With DFT (r2SCAN), we obtain for LuSc₃FeCo₃ [No. 166] a mean atomic volume of 16.4 Å³/atom. Calculations on FeBe3 [Pmmn] with DFT (PBEsol) yield a mean atomic volume of 8.0 Å³/atom. With DFT (r2SCAN), we obtain for NaMn₂HO₂ [No. 36] a mean atomic volume of 13.2 Å³/atom. With DFT (r2SCAN), we obtain for FeNiPd [No. 44] a mean atomic volume of 12.7 Å³/atom. Calculations on HgPt₂I₆ [No. 2] with r2SCAN+rVV10 yield a mean atomic volume of 35.3 Å³/atom. Calculations on Cr₃O₅ [No. 15] with DFT (r2SCAN) yield a mean atomic volume of 9.8 Å³/atom. Calculations on LaRhTe [No. 156] with DFT (r2SCAN) yield a mean atomic volume of 25.1 Å³/atom. Calculations on lithium hydride (LiH) [No. 225] with DFT (PBEsol) yield a mean atomic volume of 7.9 Å³/atom. Experimentally, it has a volume of 8.45 Å³/atom (diffraction). With DFT (r2SCAN), we obtain for double perovskite Ba₂LuOsO₆ a mean atomic volume of 14.4 Å³/atom. Calculations on cubic rubidium hexafluorogermanate with hybrid DFT (HSE06) yield a mean atomic volume of 18.1 Å³/atom. Measurements on Rb2GeF6 (P63mc) find a volume of 16.35 Å³/atom (diffraction). Calculations on CaP3 [P-1] with DFT (r2SCAN) yield a mean atomic volume of 20.3 Å³/atom. Calculations on K₂PdBi₂ [No. 63] with DFT (PBE) yield a mean atomic volume of 34.1 Å³/atom. Calculations on SiB2O5 [I-4] with DFT (r2SCAN) yield a mean atomic volume of 24.6 Å³/atom. Calculations on AlGeSbO6 [P312] with DFT (r2SCAN) yield a mean atomic volume of 9.6 Å³/atom. Calculations on LiLaO₂ [No. 14] with hybrid DFT (HSE06) yield a mean atomic volume of 13.0 Å³/atom. Calculations on RbInSnCl6 [Pna21] with HSEsol yield a mean atomic volume of 33.5 Å³/atom. Calculations on Ba₂TiReO₆ [No. 225] with DFT (r2SCAN) yield a mean atomic volume of 13.0 Å³/atom. With DFT (PBE), we obtain for lithium hexafluorotantalate (LiTaF₆) [No. 225] a mean atomic volume of 15.8 Å³/atom. Calculations on PClF₄ [No. 63] with r2SCAN+D4 yield a mean atomic volume of 16.5 Å³/atom. Calculations on KLi₂PS₄ [No. 121] with r2SCAN+rVV10 yield a mean atomic volume of 21.0 Å³/atom. With DFT (PBE), we obtain for K₂NaOsO₆ [No. 225] a mean atomic volume of 15.1 Å³/atom. Calculations on LuHfHO3 [R3m] with DFT (r2SCAN) yield a mean atomic volume of 11.1 Å³/atom. Calculations on Sr₃Ni₃MoF₂₄ [No. 160] (spin polarisation off) with DFT (r2SCAN) yield a mean atomic volume of 17.0 Å³/atom. Calculations on O3-lithium iron dioxide with DFT (r2SCAN) yield a mean atomic volume of 9.1 Å³/atom. With r2SCAN+rVV10, we obtain for ordered W₀.₅Mo₀.₅Te₂ [No. 187] a mean atomic volume of 25.8 Å³/atom. Calculations on Rb₂CrF₅ [No. 123] with r2SCAN+U yield a mean atomic volume of 18.8 Å³/atom. As measured, Rb2CrF5 (Pnma) has a volume of 16.11 Å³/atom (diffraction). With r2SCAN+rVV10, we obtain for SrLaZnInSe₅ [No. 36] a mean atomic volume of 25.1 Å³/atom. Calculations on EuIr₂GeAs [No. 107] with DFT (r2SCAN) yield a mean atomic volume of 18.5 Å³/atom. With DFT (r2SCAN), we obtain for Ba₂NiMnO₆ [No. 166] a mean atomic volume of 12.6 Å³/atom. Calculations on Li₅Co₂F₁₂ [No. 5] with r2SCAN+U yield a mean atomic volume of 10.8 Å³/atom. Calculations on BaSr₂Ag₃P₃ [No. 193] with DFT (r2SCAN) yield a mean atomic volume of 24.3 Å³/atom. Calculations on Ta₄FeP [No. 125] with DFT (r2SCAN) yield a mean atomic volume of 15.6 Å³/atom.